Calculated properties

LAK gives Hf6FeTeS (P-6) (remark: doubtful: it includes the strain energy of another functional's geometry) an E_form of -0.33 eV/atom.
LDA (VWN) gives ordered Hf0.25Ti0.75N (Cmmm) (-1% biaxial strain in the (001) plane) a calculated band gap Eg of 0.00 eV.
GGA-PBE gives NbSiO4 (I-4m2) a volume of 11.3 Å³ per atom.
SevenNet-l3i5 (machine-learned potential) predicts that MgCdSn2Se4 (Cmmm) (+0.8% uniaxial strain along [001]) has a volume of 25.0 Å³ per atom.
WC predicts that Gd2O3 (P-4m2) has a largest atomic spin magnetic moment of 6.882 μB.
GGA-PBEsol gives ordered PbS0.25Se0.75 (I4/mmm) a volume of 27.6 Å³ per atom.
GGA-PBEsol gives LuAgV4O12 (P-1) (-0.5% biaxial strain in the (001) plane) a strain energy of 0.188 meV/atom and a mean biaxial stress (tension positive) of -0.381 GPa.
PET-OMat-S (machine-learned potential) predicts that NbTiN2 (C2) has a volume of 10.3 Å³ per atom.
GFN1-xTB (tight binding) predicts that W2MoS6 (Cm) has a volume of 17.1 Å³ per atom.
GGA-PBE gives MnPtPdNi (Pmmm) an E_form of -0.22 eV/atom.
MACE-MPA-0 (machine-learned potential) predicts that Fe3Rh3AsP2 (Pm) (+1.5% uniaxial strain along [010]) has a volume of 13.1 Å³ per atom.
GGA-PBEsol gives Hg3ZnSe2TeS (Pm) (-1% biaxial strain in the (001) plane) a strain energy of 1.452 meV/atom and a mean biaxial stress (tension positive) of -0.803 GPa.
r²SCAN gives ordered Ga0.5Al0.5Sb (P-4m2) a volume of 29.2 Å³ per atom.
GW (G0W0 from PBE) predicts that GaAl5N6 (P3m1) has a calculated minimum direct band gap of 4.985 eV.
GGA-PBEsol gives NbN (Fm-3m) (remark: without LO-TO splitting) a highest phonon wavenumber at q = 0 (without LO–TO splitting) of 404 cm^-1.
PET-MAD-S 1.6 (machine-learned potential) predicts that ordered Ge0.2Si0.8C (Cm) has an incompressibility of 201 GPa.
GFN1-xTB (tight binding) predicts that GaAlP2 (R3m) has a volume of 23.0 Å³ per atom.
PBE+D3(BJ) gives Al3B3N4As2 (Amm2) (on the lattice of Al3B3N4P2) a calculated band gap Eg of 0.55 eV.
rev-vdW-DF2 predicts that GeHf5N8 (I-4) has an electron band mass of 0.67 m_0.
GGA-PBE predicts that ordered PbGe0.5Sn0.5 (Pmm2) has a calculated band gap Eg of 0.00 eV.
GGA-PBE gives wolframite-type ScTaO4 (-4.5% biaxial strain in the (001) plane, other dimensions held) a calculated band gap Eg of 4.12 eV.
HSE06@PBE predicts that Pb2Bi2Se5 (P-3m1) (-1% biaxial strain in the (0001) plane) has a calculated minimum direct band gap of 0.811 eV.
GGA-PBEsol predicts that CoNiGeSi (Pmm2) (remark: without LO-TO splitting) has a highest phonon wavenumber at q = 0 (without LO–TO splitting) of 359 cm^-1.
rev-vdW-DF2 gives TaPt2Te6 (C2/m) an E_form of -0.26 eV/atom.
MACE-MPA-0 (machine-learned potential) predicts that SnHfSi2O8 (Cmmm) has an E_form of -2.64 eV/atom.
Tersoff (force field) predicts that ordered Ge0.25Si0.75 (P-6m2) (+1.5% biaxial strain in the (11-20) plane) has a wavenumber of the lowest-lying optical phonon at the Brillouin zone centre (negative if imaginary) of 86.95 cm^-1.
GW (G0W0 from PBE) predicts that elpasolite Cs2NaLaCl6 (Fm-3m) has a calculated minimum direct band gap of 7.747 eV.
HSE predicts that cubic ZnS (-1% biaxial strain in the (111) plane) has a calculated minimum direct band gap of 2.960 eV. Experiment gives unstrained ZnS (zincblende, F-43m) a band gap of 3.54 eV (300 K, direct).
r²SCAN predicts that TiRuO4 (P-421m) (-0.5% uniaxial strain along [001]) has a volume of 10.4 Å³ per atom.
DFT-LDA predicts that Na2O (Fm-3m) (+1.2% uniaxial strain along [111]) has a volume of 13.2 Å³ per atom. Measurements on unstrained Na2O (Fm-3m) find a volume of 14.25 Å³/atom (diffraction).
DFT-LDA predicts that Sb3As5O12 (P1) has a volume of 14.9 Å³ per atom.
GGA-PBEsol gives In3PAsSb (Cm) (remark: without LO-TO splitting) a highest phonon wavenumber at q = 0 (without LO–TO splitting) of 303 cm^-1.